Computed values

r2SCAN+U run on Mo₂NiK₂O₈ (Cmce) finished: volume per atom = 16.9 Å³ per atom; vs lab value: volume 16.80 Å³/atom (diffraction)
r2SCAN meta-GGA run on TiLi₆I₈ (Fm-3m) finished: volume per atom = 29.0 Å³ per atom
HSE06 hybrid DFT run on ordered Hg₀.₅Zn₀.₅F₂ (Cmmm) finished: volume per atom = 14.2 Å³ per atom
r2SCAN+rVV10 run on K₂SO₄ (P-3m1) finished: volume per atom = 15.5 Å³ per atom; vs lab value: K2SO4 (Pnma): volume 15.17 Å³/atom (50 K, diffraction)
r2SCAN meta-GGA run on LaAuPb (F-43m) finished: volume per atom = 29.2 Å³ per atom
r2SCAN+U run on bixbyite-type Fe₂O₃ finished: volume per atom = 10.4 Å³ per atom; vs lab value: Fe2O3 (R-3c): volume 10.04 Å³/atom (diffraction)
r2SCAN meta-GGA run on K₂AgC₂N₂ (P-1) finished: volume per atom = 28.6 Å³ per atom
r2SCAN meta-GGA run on D019 GaMn₃ (P6₃/mmc) finished: volume per atom = 14.5 Å³ per atom
r2SCAN meta-GGA run on Hg₃Te₂Se (C2) finished: volume per atom = 31.4 Å³ per atom
r2SCAN+rVV10 run on RbAu (Fm-3m) finished: volume per atom = 40.1 Å³ per atom; vs lab value: RbAu (Pm-3m): volume 34.41 Å³/atom (293 K, diffraction)
r2SCAN meta-GGA run on KB₃O₅ (Cc) finished: volume per atom = 13.6 Å³ per atom
r2SCAN meta-GGA run on PdKF₃ (Pm-3m) finished: volume per atom = 16.0 Å³ per atom
r2SCAN meta-GGA run on Mo2NiCuP4 (P-3m1) finished: volume per atom = 13.9 Å³ per atom
r2SCAN+U run on Cr₂ZnO₇ (I-4) finished: volume per atom = 26.1 Å³ per atom
r2SCAN meta-GGA run on BaLa2Cu2O6 (I4/mmm) finished: volume per atom = 14.0 Å³ per atom
HSE06 hybrid DFT run on BaSiN₂ (C2/c) finished: volume per atom = 16.2 Å³ per atom; vs lab value: BaSiN2 (Cmce): volume 15.09 Å³/atom (150 K, diffraction)
r2SCAN+rVV10 run on CaHI (P4/nmm) finished: volume per atom = 23.4 Å³ per atom; vs lab value: volume 24.70 Å³/atom (diffraction)
r2SCAN+rVV10 run on TlRb₂Sb₃ (R3m) finished: volume per atom = 36.7 Å³ per atom
r2SCAN+rVV10 run on β-MnSe finished: volume per atom = 24.5 Å³ per atom; vs lab value: volume 24.64 Å³/atom (diffraction)
r2SCAN meta-GGA run on GaCrVC (P6₃mc) finished: volume per atom = 11.7 Å³ per atom
r2SCAN+rVV10 run on PbICl (P4/nmm) finished: volume per atom = 30.4 Å³ per atom
HSEsol run on CaAs (P-62m) finished: volume per atom = 25.8 Å³ per atom; vs lab value: volume 26.39 Å³/atom (diffraction)
r2SCAN meta-GGA run on BeMn (P6₃/mmc) finished: volume per atom = 10.8 Å³ per atom
HSE06 hybrid DFT run on La₂Se₃ (Pnma) finished: volume per atom = 28.2 Å³ per atom
r2SCAN meta-GGA run on TmBiO3 (R3c) finished: volume per atom = 15.2 Å³ per atom
r2SCAN meta-GGA run on CrCs₂O₄ (C2/m) finished: volume per atom = 21.6 Å³ per atom; vs lab value: CrCs2O4 (Pnma): volume 20.71 Å³/atom (diffraction)
DFT (PBE) run on CuCs₃F₆ (Fm-3m) finished: volume per atom = 21.6 Å³ per atom
r2SCAN meta-GGA run on KRbCsAs₇ (P1) finished: volume per atom = 37.5 Å³ per atom
r2SCAN meta-GGA run on In₃Pt₂ (P-3m1) finished: volume per atom = 20.1 Å³ per atom
r2SCAN meta-GGA run on LiMgPtSb (F-43m) finished: volume per atom = 17.0 Å³ per atom
r2SCAN+rVV10 run on BiBa₃Br₃ (Pm-3m) finished: volume per atom = 44.6 Å³ per atom
r2SCAN meta-GGA run on BaLiSb (P6₃/mmc) finished: volume per atom = 32.1 Å³ per atom; vs lab value: volume 31.22 Å³/atom (293 K, diffraction)